First-principles data

FePt (space group Imma) / r2SCAN meta-GGA / net magnetic moment μ: 1.77 Bohr magnetons per atom [experiment: FePt (P4/mmm): net moment 1.7 μB/atom]
Mn2AlC (space group R-3m) / r2SCAN meta-GGA / net magnetic moment μ: 0.00 Bohr magnetons per atom
K12Ga5Ge7H41 (space group Pm) / r2SCAN meta-GGA / net magnetic moment μ: 0.00 Bohr magnetons per atom
Ba2ZnCoO4 (space group #152) / r²SCAN+U / net magnetic moment μ: 0.00 Bohr magnetons per atom
SrMn2Ge (space group #12) / r2SCAN meta-GGA / net magnetic moment μ: 0.00 Bohr magnetons per atom
Rb2HfW3O12 (space group R-3m) / r²SCAN+rVV10 / net magnetic moment μ: 0.00 Bohr magnetons per atom
P4S5 (space group P212121) / r²SCAN+rVV10 / net magnetic moment μ: 0.00 Bohr magnetons per atom
MgNiGe3As4 (space group #4) / r²SCAN+rVV10 / net magnetic moment μ: 0.00 Bohr magnetons per atom
YScVN3 (space group P3m1) / r2SCAN meta-GGA / net magnetic moment μ: 0.00 Bohr magnetons per atom
NiPd6InTe (space group #123) / r2SCAN meta-GGA (remark: the magnetic order is undecided) / net magnetic moment μ: 0.12 Bohr magnetons per atom
Mn2NbSn (space group Fm-3m) / r²SCAN+rVV10 / net magnetic moment μ: 1.36 Bohr magnetons per atom
EuTiCr3As5 (space group #156) / r2SCAN meta-GGA / net magnetic moment μ: 0.00 Bohr magnetons per atom